First-principles data

In experiments on Cu2Sb (P4/nmm), the volume is 16.28 Å³/atom (diffraction). Cu2Sb (copper antimonide) [Fm-3m] (spin polarisation off) was studied in r2SCAN+rVV10, where its volume per atom equals 17.9 Å³/atom. Within r2SCAN+rVV10, InGeTe3 [R-3] is found to have a ρ of 5.95 g cm⁻³ and a cohesive energy per atom of 3.11 eV/atom. Within r2SCAN+U, Mn5SiO12 [Cmmm] is found to have a bulk elastic modulus of 261 GPa. Within r2SCAN+rVV10, CrOsO4 [I41md] is found to have a ΔH_f of -1.73 eV/atom. BiIn3Te6 (bismuth indium telluride) [R3m] was studied in r2SCAN+rVV10, where its magnetic moment equals 0.00 Bohr magnetons per atom. ZnGe2(NH3)2(CH3)2SeS3 [P1] (start: r²SCAN) was studied in derived from DFT (r2SCAN), where its band gap of the r2SCAN starting point for G0W0 equals 2.95 eV. Ba2V3CrAs4 (barium vanadium chromium arsenide) [P42/mcm] (double counting: fixed, bands: pbesol, kelvin: 600) was studied in PBEsol+DMFT at 600 K with a fixed double counting, where its magnetic-ion share of the DMFT DOS at the gap edge where that share is smaller (0 if gapless or if a wide band sets the gap) equals 0.00 %. Within HSE06, Ti3V2MoB12 (titanium vanadium molybdenum boride) [P6/mmm] is found to have an elastic shear modulus μ at the HSE06 level of 266 GPa and a HSE06 Young's modulus of 614 GPa. Al2AsSe5 [P21/c] (spin polarisation off) was studied in r2SCAN+rVV10, where its volume per atom equals 26.5 Å³/atom. The (100) surface of CdSe [I432] was studied in r2SCAN+rVV10, where its surface energy σ equals 0.17 J/m². Within r²SCAN, the Co-Pd-Pt compound Co2PdPt [P-6m2] is found to have a bulk elastic modulus of 217 GPa. Within HSE06 fit to orders, Monte Carlo, Cr2ReO6 (chromium rhenium oxide) [P42/mnm] is found to have a Curie temperature from HSE06 energy mapping of 81 K. alpha-Se2Br2 was studied in r2SCAN+rVV10, where its ρ equals 4.12 g cm⁻³, its formation energy with respect to competing phases equals 31 meV atom⁻¹ and its cohesive energy per atom equals 2.16 eV/atom. Within r²SCAN, Mn3FeSi4 (manganese iron silicide) [R3] is found to have a magnetic moment of 0.90 Bohr magnetons per atom. Within r²SCAN, InCuCa2GeAs [P21/m] is found to have a magnetic moment of 0.00 Bohr magnetons per atom. a WO2I2(110) slab [I4/m] was studied in r2SCAN+D4, where its surface energy σ equals 0.06 J/m². The (10-12) surface plane of NaNdF4 (sodium neodymium fluoride) [P3] (same facet, different termination) was studied in r²SCAN, where its surface energy σ equals 0.79 J/m². Experimentally, LiAlH4 (P21/c) has a volume of 11.47 Å³/atom (diffraction). LiAlH4 [Cmmm] was studied in r2SCANh, where its volume per atom equals 8.5 Å³/atom. Mg3TiSe5 [P21/m] was studied in r2SCAN+rVV10, where its ΔH_f equals -1.39 eV/atom. Within diffusion Monte Carlo on cohesion (with LDA's fixed nodes, against r2SCAN+rVV10), Te2Br [C2/m] is found to have a DMC correction to E_coh of -0.22 eV/atom. Within r2SCAN+rVV10, Ga3SbAs2 [Cc] is found to have a volume per atom of 24.3 Å³/atom. Within r2SCAN+U, CoHfO3 (cobalt hafnium oxide) [P63cm] (remark: the magnetic order is undecided) is found to have a magnetic moment of 0.20 Bohr magnetons per atom. Ti2SiN4 [P21/c] was studied in r²SCAN, where its magnetic moment equals 0.00 Bohr magnetons per atom. Pb9Ti5O28 (lead titanium oxide) [P-1] was studied in r2SCAN+U+rVV10, where its ρ equals 8.19 g cm⁻³ and its formation energy with respect to competing phases equals 22 meV atom⁻¹.